Simulation summary

- Sr2OsH6 (#225): an estimate of Ce³⁺'s light (r²SCAN+U ΔSCF and a learned potential's force constants) estimated Stokes shift for trivalent cerium 0.10 eV, estimated FWHM of each of the two Ce³⁺ emission bands at 300 K 127 meV
- YAlSe3 (#14): an estimate of Ce³⁺'s light (r²SCAN+U ΔSCF and a learned potential's force constants) estimated Stokes shift for trivalent cerium 0.22 eV, estimated FWHM of each of the two Ce³⁺ emission bands at 300 K 182 meV